DFT results

Calculations on Ra2ZnWO6 (space group Fm-3m) with r2SCAN meta-GGA yield a theoretical energy gap of 3.44 eV. Calculations on Ge3Si (space group P-6m2, hexagonal) with r2SCAN meta-GGA (remark: doubtful) yield a lattice thermal conductivity in the c direction at 300 K of 32.94 W/(m K). With PET-OMAD-S (machine-learned potential), we obtain for TaHfSi (space group Fmmm, orthorhombic) a lowest optical phonon frequency at Γ (imaginary shown as negative) of 102.6 cm-1. With DFT (PBEsol), we obtain for Ba4SrTe5 (space group I4/mmm, tetragonal) a C13 of 9.24 GPa, a C33 of 79.64 GPa, a C44 of 11.53 GPa, a ν_H of 0.263, an aggregate compressional wave velocity V_P of 3.317 km s⁻¹ and an isotropic aggregate V_S of 1.881 km s⁻¹. Calculations on Sr2MnMgO2Se2 (space group Cm, monoclinic) with DFT (PBEsol) (remark: doubtful) yield a direction-averaged hole mass m_h (harmonic mean) of 3.894 m_e. With r2SCAN meta-GGA, we obtain for AgAl3As2Se2 (space group P-4m2, tetragonal) a direction-averaged hole mass m_h (harmonic mean) of 0.416 m_e, a Hill-averaged shear modulus G_H of 27.57 GPa, an isotropic Young's modulus in the Voigt–Reuss–Hill (VRH) scheme of 72.71 GPa, a C11 of 119.5 GPa and a C12 of 28.83 GPa. Calculations on Cu4TiTe4 (space group I-42m, tetragonal) with HSE06 hybrid DFT yield a volumetric mass density of 6.162 g/cm3, an average nearest-neighbor distance of 2.580 Å, a unit-cell edge length a of 6.006 Å, a c lattice constant of 12.14 Å and an average bond length from Te to its 5 closest atoms of 2.615 Å. With r2SCAN meta-GGA, we obtain for CsK3H4 (space group I4/mmm) (+0.8% biaxial strain in the (001) plane) a static dielectric constant ε_0 of 11.6. With r2SCAN meta-GGA, we obtain for Al4P3As (space group P-4m2) (-0.8% uniaxial strain along [100]) (remark: without LO-TO splitting) a highest Γ-point phonon frequency of 473 cm-1. With vdW-DF-cx, we obtain for ScNi3B2 (space group P6/mmm, hexagonal) a mean atomic volume of 10.3 A^3/atom. Calculations on HfZrTiSe6 (space group P3m1) (on the lattice of HfZrTiS6) with DFT (PBEsol) yield a theoretical energy gap of 0.00 eV. Calculations on MnAlH6 (space group R-3, rhombohedral) with HSE06 hybrid DFT (remark: doubtful: it relaxed to a cell whose proportions differ from the given one's by over 8%) yield a ΔE_f of 0.13 eV/atom. With DFT (PBEsol), we obtain for CeAu2Al (space group Fm-3m, cubic) a ΔE_f of -0.58 eV/atom. Calculations on In2AlSbAs2 (space group Cm) with vdW-DF3-opt2 yield a mean atomic volume of 28.8 A^3/atom. With HSE06+D3(BJ), we obtain for SiP (space group P-3m1, trigonal) (remark: doubtful: it includes the strain energy of another functional's geometry) a relative total energy (R-3m phase taken as zero) of 6.75 meV atom⁻¹. Calculations on CsSbCl6 (space group R-3, rhombohedral) (biaxially strained by +1.2% in the (0001) plane) with DFT-LDA yield a mean atomic volume of 27.2 A^3/atom. With PET-OMAD-S (machine-learned potential), we obtain for Al5N2As2Sb (space group R3m, rhombohedral) a C44 of 29.71 GPa, a ν_H of 0.345, an aggregate compressional wave velocity V_P of 5.377 km s⁻¹, an isotropic aggregate V_S of 2.615 km s⁻¹ and a θ_D from elastic constants of 332.6 K. Calculations on Sc2Pd2Zn (space group Immm, orthorhombic) with MACE-MPA-0 (machine-learned potential) yield a Hill-averaged shear modulus G_H of 25.45 GPa, an isotropic Young's modulus in the Voigt–Reuss–Hill (VRH) scheme of 69.71 GPa, a ν_H of 0.369, an aggregate compressional wave velocity V_P of 4.312 km s⁻¹, an isotropic aggregate V_S of 1.962 km s⁻¹ and a θ_D from elastic constants of 249.0 K. Calculations on CdZn7Se2Te6 (space group Pmm2, orthorhombic) (+1.6% (010) biaxial strain, out-of-plane dimension fixed) with r2SCAN meta-GGA yield a strain energy E_s of 5.176 meV atom⁻¹ and a mean in-plane stress σ_∥ (positive = tensile) of 1.801 GPa. Calculations on Ca6InGaO2 (space group Fm-3m, cubic) (at 1 GPa) with r2SCAN meta-GGA (remark: without LO-TO splitting) yield a highest Γ-point phonon frequency of 343 cm-1. With r2SCAN meta-GGA, we obtain for Al2NP (space group R3m, rhombohedral) a ΔE_f of -0.81 eV/atom. With SevenNet-0 (machine-learned potential), we obtain for Na4H2O2BrCl (space group Pm) an incompressibility of 22 GPa. With HSE06 hybrid DFT, we obtain for W2Si3C5 (space group P3m1, trigonal) a mean atomic volume of 11.3 A^3/atom. In the lab, unstrained CrSi2 (P6422) shows a highest zone-centre phonon of 456 cm⁻¹ (single crystal, 295 K, circularly polarised Raman). With HSE06 hybrid DFT, we obtain for CrSi2 (space group Fddd, orthorhombic) (biaxially strained by +3% in the (001) plane) (remark: without LO-TO splitting) a highest Γ-point phonon frequency of 526 cm-1.